When Zn<sub>3</sub>SeTe<sub>2</sub> [I-4m2, No. 119] (atomic ordering with I-4m2 symmetry) is calculated with r²SCANh, the computed band gap is 2.26 eV.

We ran HSE06 on Cd2SSe [P3m1] and found that its computed band gap is 1.78 eV.

We ran PBE0@PBE on NaLiTa<sub>2</sub>O<sub>6</sub> [R3, No. 146] and found that its computed band gap is 5.88 eV.

When unstrained CdGeP2 (I-42d) is measured, the band gap is 1.8 eV. We ran rVV10 on cadmium germanium phosphide chalcopyrite (under uniaxial strain of +1.5% in the [100] direction) and found that its computed band gap is 0.67 eV.

When PdNiGe2 [Pmc21] is calculated with RPBE, the computed band gap is 0.00 eV.

In experiments on unstrained GeTe (R3m), the optical gap is 0.8 eV (crystalline, approximate absorption edge, probably Burstein-shifted above the true gap). When rhombohedral germanium telluride ((0001) biaxial strain, ε<sub>∥</sub> = +2%, ε<sub>⊥</sub> = 0) is calculated with PBE, the computed band gap is 0.56 eV.

We ran r2SCAN on Mg<sub>2</sub>Mn<sub>3</sub>AlSe<sub>8</sub> [R-3m, No. 166] and found that its computed band gap is 0.00 eV.

In experiments on SnSeS (alloy, P-3m1), the band gap is 1.59 eV (nanostructure, diffuse reflectance). When SnSeS [P-3m1, No. 164] is calculated with PBE+D3(BJ), the computed band gap is 0.00 eV.